Computed values

hybrid DFT (HSE06) predicts that La₄BiS₇ (space group No. 115) (external pressure of 4 GPa) has a V/N of 22.7 Å³ per atom. DFT (r2SCAN) predicts that Li₂SrSe₂ (space group No. 164) has a V/N of 23.4 Å³ per atom. HSE12 predicts that NiAs-type NbS (space group P63/mmc) (-3% uniaxial strain along [1-100]) has a V/N of 15.0 Å³ per atom. Experiment gives unstrained NbS (P63/mmc) a volume of 15.42 Å³/atom (diffraction). PET-OMat-S (machine-learned potential) predicts that TiZrO4 (space group C2/m) (+3% uniaxial strain along [001]) has a V/N of 13.8 Å³ per atom. SevenNet-0 (machine-learned potential) predicts that Zr₆CAs (space group No. 148) has a V/N of 20.0 Å³ per atom. hybrid DFT (HSE06) predicts that MgCd₃Se₄ (space group No. 12) has a V/N of 22.4 Å³ per atom. DFT (r2SCAN) predicts that CuScOTe (space group No. 129) has a V/N of 16.9 Å³ per atom. hybrid DFT (HSE06) gives BaAgAlF₆ (space group No. 149) (external pressure of 1.5 GPa) a V/N of 16.0 Å³ per atom. PET-OMat-S (machine-learned potential) gives β-Zn2V2O7 (space group C2/m) a V/N of 13.1 Å³ per atom. Experimentally, it has a volume of 12.71 Å³/atom (diffraction). DFT (PBEsol) gives CuGaTeS (space group No. 9) a V/N of 22.2 Å³ per atom. DFT (PBEsol) gives ScCuNiGe₂ (space group No. 119) a V/N of 15.0 Å³ per atom. DFT (LDA) predicts that carbon dioxide (space group No. 60) (external pressure of 4.5 GPa) has a V/N of 10.5 Å³ per atom. As measured, CO2 (Pa-3) at ambient pressure has a volume of 14.82 Å³/atom (150 K, diffraction). hybrid DFT (HSE06) gives Mg2Cd2S3Se (space group Cmm2) a V/N of 24.9 Å³ per atom. PET-OMat-S (machine-learned potential) gives CoRhNiAg (space group Cmm2) a V/N of 13.7 Å³ per atom. DFT (PBEsol) predicts that BaLaTi₂C₅ (space group No. 123) has a V/N of 15.3 Å³ per atom. r2SCAN+rVV10 gives boron monoselenide (space group No. 42) a V/N of 16.5 Å³ per atom. SG4 predicts that TaCu (space group No. 221) has a V/N of 14.7 Å³ per atom. optB88-vdW predicts that CdPbAs₂ (space group No. 122) has a V/N of 31.5 Å³ per atom. hybrid DFT (HSE06) gives SrHOI (space group No. 186) a V/N of 22.9 Å³ per atom. HSE06+D3 predicts that gold(III) chloride (space group No. 14) has a V/N of 28.5 Å³ per atom. Experiment gives it a volume of 26.81 Å³/atom (diffraction). DFT (PBEsol) predicts that CuPdSn₆ (space group No. 148) has a V/N of 23.3 Å³ per atom. DFT (LDA) gives ScGaN₂ (space group No. 156) (external pressure of 6 GPa) a V/N of 12.1 Å³ per atom. r2SCAN-L gives Mg₂Hg₄SSe₅ (space group No. 156) (-1% (0001) biaxial strain) a V/N of 28.0 Å³ per atom. vdW-DF2 gives Mg₄ZnS₅ (space group No. 160) a V/N of 23.9 Å³ per atom.